Computed values

GGA-PBE run on Hf2ZrTiSi4 (Pm), +1.6% biaxial strain in the (010) plane finished: volume = 17.1 Å³/atom
rigid-ion Morse (force field) run on GeSi3O8 (Immm), +6.75% shear strain between [010] and [100] (remark: without LO-TO splitting) finished: highest zone-center phonon frequency = 1047 cm-1
r²SCAN run on MnLi2O2 (Immm) (remark: not the ground state; doubtful: the run may have ended in a false, metastable or unconverged electronic or spin state; without LO-TO splitting) finished: highest zone-center phonon frequency = 630 cm-1
rev-vdW-DF2 run on MoW3Se8 (P-6m2) finished: computed smallest direct gap = 1.247 eV
rev-vdW-DF2 run on SiSe2 (Pa-3) finished: volume = 19.8 Å³/atom; vs observed: SiSe2 (Ibam): volume 28.28 Å³/atom (diffraction)
GGA-PBEsol run on Ga2AsP (Cm), +2% uniaxial strain along [001] finished: lattice constant a = 6.748 Å, lattice constant b = 11.69 Å, lattice constant c = 6.570 Å, density = 4.718 g/cm³, mean distance to the nearest neighbour = 2.381 Å, shortest distance from P to its first shell of neighbours = 2.349 Å
PBE+D3(BJ) run on BiSbS2 (P3m1) finished: density = 6.409 g/cm³, mean distance to the nearest neighbour = 2.786 Å, lattice constant a = 4.037 Å, lattice constant c = 21.75 Å, mean distance from the S site to its first shell of neighbours = 2.926 Å
Stillinger-Weber (force field) run on Cd3HgZn2Te6 (Cm) finished: bulk modulus = 46 GPa
DFT-LDA run on delafossite CuScO2 (R-3m), P = 1.5 GPa finished: mean electron effective mass = 0.66 m_e
r2SCAN+rVV10 run on GeGa2Sb2Te7 (P3m1) finished: lattice constant a = 4.150 Å, lattice constant c = 23.58 Å, density = 6.370 g/cm³, mean distance to the nearest neighbour = 2.890 Å
PET-OMat-S (machine-learned potential) run on Zn2Sb2Te5 (P-3m1) (remark: doubtful: it includes the strain energy of another functional's geometry) finished: formation energy = -0.14 eV/atom
GGA-PBEsol run on CdO (Fm-3m), P = 6 GPa (remark: without LO-TO splitting) finished: highest zone-center phonon frequency = 287 cm-1; vs observed: CdO (rocksalt, Fm-3m) at ambient pressure: highest zone-centre phonon 262 cm⁻¹ (infrared measurements)
PBEsol+D3(BJ) run on AlInP2 (P3m1), constrained to the GaAlP2 lattice finished: computed band gap = 1.16 eV; vs observed: Al0.5In0.5P (alloy, F-43m): smallest direct gap 2.61 eV (film, 6e+17 carriers per cm³, p-type cladding layer in laser structure, photoreflectance)
GGA-PBE run on SnNiCoS4 (Cm) (remark: doubtful: it includes the strain energy of another functional's geometry) finished: formation energy = -0.32 eV/atom
rev-vdW-DF2 run on FeP (Pnma), on the lattice of FeAs finished: density of states within about 0.4 eV of the Fermi level = 0.621 states/eV per atom, largest spin moment on one atom = 1.075 μB; vs observed: unstrained FeP (MnP type, Pnma): ordered moment 0.41 μB (for Fe, double helix)
r²SCAN run on Ta5NbN3 (Cm), +2% biaxial strain in the (001) plane finished: longest distance from N to its first shell of neighbours = 2.198 Å, strain normal to the (001) plane = -1.554 %
HSE run on VTaO5 (Pmm2), +4.5% [010]/[001] shear strain finished: computed smallest direct gap = 2.619 eV
r2SCAN+SOC run on WSnO5 (Pmc2_1) finished: hole mass (harmonic mean over directions) = 4.707 m_e
r²SCAN run on Hf3SiO8 (Immm), -2.25% biaxial strain in the (100) plane finished: volume = 10.8 Å³/atom
GGA-PBE run on hexagonal perovskite NiRbCl3, -1.5% equibiaxial strain in (0001) (remark: without LO-TO splitting) finished: highest zone-center phonon frequency = 272 cm-1
GFN1-xTB (tight binding) run on hexagonal close-packed Pt (remark: doubtful: it relaxed to a cell whose proportions differ from the given one's by over 8%) finished: elastic constant C44 = 4.98 GPa
GGA-PBE run on Sc3YO6 (R3), +1.5% equibiaxial strain in (11-20) finished: energy relative to the unstrained cell = 4.047 meV/atom, mean in-plane stress, positive in tension = 3.590 GPa
GGA-PBE run on Zr3TaN4 (R-3m) finished: density = 9.015 g/cm³, mean distance to the nearest neighbour = 2.259 Å, lattice constant a = 3.216 Å, lattice constant c = 31.50 Å, mean distance from the Zr site to its 6 nearest neighbours = 2.293 Å
GGA-PBE run on V2O5, sheet, -0.75% biaxial strain in its plane (remark: doubtful: the result may have an error that comes from the set-up or the analysis) finished: longest distance from V to its first shell of neighbours = 1.861 Å
r²SCAN run on NbBiO4 (Cmmm) finished: computed band gap = 1.57 eV; vs observed: NbBiO4 (phase not stated): band gap 2.6 eV
DFT-LDA run on SnNiPdCu (F-43m), constrained to the CuPdNiGa lattice finished: density of states within about 0.2 eV of the Fermi level = 0.429 states/eV per atom, mean Fermi velocity = 7.867 10⁵ m/s, largest spin moment on one atom = 0.000 μB
GGA-PBEsol run on Ti2SrSnO6 (P4mm) finished: density = 5.465 g/cm³, mean distance to the nearest neighbour = 2.013 Å, lattice constant a = 3.873 Å, lattice constant c = 8.063 Å, mean distance from the Sn site to its 12 nearest neighbours = 2.799 Å
r²SCAN run on AgCo3 (Pmmm) (remark: doubtful: it includes the strain energy of another functional's geometry) finished: formation energy = 0.28 eV/atom
MACE-MPA-0+D3(BJ) (machine-learned potential) run on Nb2Pd3Se8 (Pbam), -1.2% equibiaxial strain in (010) finished: energy relative to the unstrained cell = 1.719 meV/atom, mean in-plane stress, positive in tension = -1.073 GPa
PBE+D3 run on gamma-Si3N4 finished: computed smallest direct gap = 3.455 eV; vs observed: band gap 4.8 eV (cubic spinel, powder, soft X-ray absorption and emission spectroscopy)
PET-OMat-S (machine-learned potential) run on CrTiCN (Pmmm), -1.2% biaxial strain in the (001) plane finished: volume = 9.3 Å³/atom
PET-OMat-S+D3(BJ) (machine-learned potential) run on pyrochlore Ta2Cd2O7, +4.5% [001]/[110] shear strain finished: energy relative to the unstrained cell = 7.665 meV/atom, shear stress = 4.191 GPa